Calculated properties

In experiments on YAlO3 (P63/mmc), the volume is 12.34 Å³/atom (diffraction). MACE-MPA-0 (machine-learned potential) gives YAlO3 (R3m) a V/N of 10.3 A^3/atom.

BLYP predicts that ZrNb2N3 (Immm) (-2.4% (100) biaxial strain) has a V/N of 11.5 A^3/atom.

RPBE gives HfTaC2 (Cm) a N(E) within ~0.4 eV of EF of 0.255 states/eV per atom.

HSE06@PBE gives Cd2As2O7 (C2/m) (at the lattice parameters of Zn2As2O7) a calculated VBM–CBM gap of 3.76 eV.